Calculated properties

Crystal & Space group & System & Method & Remark & Result & measured \\
\hline
Ba$_2$IrNiO$_6$ & Fm$\bar{3}$m & +1% biaxial strain in the (001) plane & r2SCAN & without LO-TO splitting & highest-frequency Γ mode without LO–TO splitting 701 1/cm & - \\
ordered ZnS$_{0.8}$Se$_{0.2}$ & R3m & - & SevenNet-l3i5 (machine-learned potential) & - & softest optical mode frequency at q = 0 (negative if unstable) 41.90 1/cm & - \\
ordered HfSn$_{0.5}$Si$_{0.5}$O$_4$ & Cmm2 & on the lattice of Hf2SnTiO8 & HSE06 & - & theoretical bandgap energy 4.20 eV & - \\
ordered PbSnSe$_{0.5}$S$_{0.5}$Te & P2/m & - & PBEsol & - & theoretical bandgap energy 0.00 eV & - \\
SrNbNO$_2$ & I4cm & - & SevenNet-l3i5+D3(BJ) (machine-learned potential) & - & softest optical mode frequency at q = 0 (negative if unstable) 108.1 1/cm & - \\
RbScGeBr$_6$ & P312 & - & MS0 & - & theoretical bandgap energy 3.22 eV & - \\
Pt$_2$AuAl & P4/mmm & - & HSE06 & - & c$_{33}$ 302.9 GPa; c$_{44}$ 107.3 GPa; ν$_{VRH}$ 0.321; longitudinal sound velocity v$_l$ (polycrystalline) 4.434 km/s; speed of sound (shear waves, polycrystal) 2.277 km/s; elastic-constant Debye temperature T$_D$ 306.4 K & - \\
ordered Cs$_{0.5}$K$_{0.5}$C$_4$N$_3$ & Cm & - & AM05 & doubtful & electron effective mass m* 4.82 m₀ & - \\
KBaSb & P4/nmm & - & PET-OMat-S (machine-learned potential) & doubtful: the cell is unstable against strain in DFT & c$_{11}$ 19.71 GPa; c$_{12}$ 0.96 GPa; c$_{13}$ 10.01 GPa; c$_{33}$ 25.94 GPa; c$_{44}$ -15.60 GPa & - \\
In$_3$BN$_4$ & P$\bar{4}$3m & at 6 GPa & HSE06 & - & theoretical bandgap energy 0.91 eV & - \\
ordered In$_{0.25}$Ga$_{0.75}$P$_{0.5}$Sb$_{0.5}$ & R3m & - & r2SCAN & - & cell parameter a 4.165 Å; lattice constant c 41.28 Å; crystallographic density D$_x$ 5.055 g/cm³; mean nearest-neighbor separation 2.491 Å; shortest bond length from Sb to its first coordination sphere 2.596 Å; maximum first-shell Sb–neighbour separation r$_{max}$ 2.790 Å & - \\
KAlO2 & Pna21 & - & AM05 & - & E$_f$ -2.61 eV/atom & KAlO2 (Pbca): formation enthalpy -1141 kJ/mol (298 K) \\
Pd$_3$Au$_3$Cu$_3$InSn$_2$ & P$\bar{1}$ & - & PET-MAD-S 1.6 (machine-learned potential) & - & speed of sound (shear waves, polycrystal) 1.587 km/s; elastic-constant Debye temperature T$_D$ 210.6 K & - \\
CdSnSeO$_6$ & P312 & - & PBEsol & - & volume per atom 12.2 A^3/atom & - \\
PbHg$_5$S$_2$Te$_4$ & P3m1 & on the lattice of CdHg5S2Te4 & r2SCAN & - & theoretical bandgap energy 0.00 eV & - \\
Au$_5$Al & P4/mmm & - & PET-OMAD-S (machine-learned potential) & - & volume per atom 16.6 A^3/atom & - \\
CsBaP & P4/nmm & - & PBEsol & doubtful & average electronic part of the relative permittivity 6.965; static refractive index n(0) averaged over directions 2.639 & - \\
NiV$_2$O$_6$ & C2/m & - & vdW-DF & doubtful: it includes the strain energy of another functional's geometry & E$_f$ -2.17 eV/atom & - \\
BaAl2As2 & R-3m & - & PBEsol & - & E$_f$ -0.63 eV/atom & - \\
S & Cmme & at 4 GPa & rev-vdW-DF2 & - & volume per atom 20.6 A^3/atom & S (Fddd) at ambient pressure: volume 26.15 Å³/atom (293 K, diffraction) \\
Fe$_2$CoPd & C2/m & - & PBEsol & - & volume per atom 12.1 A^3/atom & - \\
SrMgS$_2$O$_8$ & P$\bar{3}$m1 & - & HSE06 & - & theoretical bandgap energy 7.76 eV & - \\
KBiF4 & I41/amd & - & HSE12s & - & K$_0$ 67 GPa & - \\
BaPdGe3 & I4mm & - & PBEsol & - & phonon-limited basal-plane resistivity at 300 K 15.92 micro-ohm cm; e-ph resistivity at 300 K (I ∥ c) 28.38 micro-ohm cm; e-ph coupling constant 0.395; mean free path of electrons at 300 K 9.204 nm & - \\
Sc$_2$InYN$_4$ & P2/m & - & PBEsol & - & volume per atom 12.3 A^3/atom & - \\
Ti$_2$Sn & I4/mmm & +3.6% shear strain between [001] and [100] & r2SCAN-L & - & mean density of states in a window of roughly ±0.2 eV centred on E$_F$ 1.117 states/eV per atom; mean carrier speed at the Fermi energy 1.799 10⁵ m/s; energy relative to the unstrained structure 6.951 meV per atom; shear component of the stress tensor 3.347 GPa & - \\
ScInAl2N4 & R3m & - & LDA & - & E$_f$ -1.27 eV/atom & - \\
Na$_2$ThSb$_2$ & P$\bar{3}$m1 & - & PBEsol+D4+SOC & - & softest optical mode frequency at q = 0 (negative if unstable) 94.58 1/cm & - \\
Mg$_3$Zn$_2$Sn & P4/mmm & - & optB86b-vdW & doubtful: it includes the strain energy of another functional's geometry & E$_f$ -0.10 eV/atom & - \\
Al2B3N4As & Imm2 & - & PET-OMAD-S (machine-learned potential) & - & elastic-constant Debye temperature T$_D$ 957.7 K & - \\
ordered In$_{0.5}$Ga$_{0.5}$N & Pmn2$_1$ & - & HSE06 & - & theoretical bandgap energy 1.54 eV & In0.5Ga0.5N (alloy, wurtzite, P63mc): band gap 1.75 eV (film, 295 K, optical absorption) \\
ZnSe & - & +1.5% uniaxial strain along [110] & HSEsol & - & theoretical bandgap energy 2.21 eV & ZnSe (F-43m): band gap 2.7 eV (p-type) \\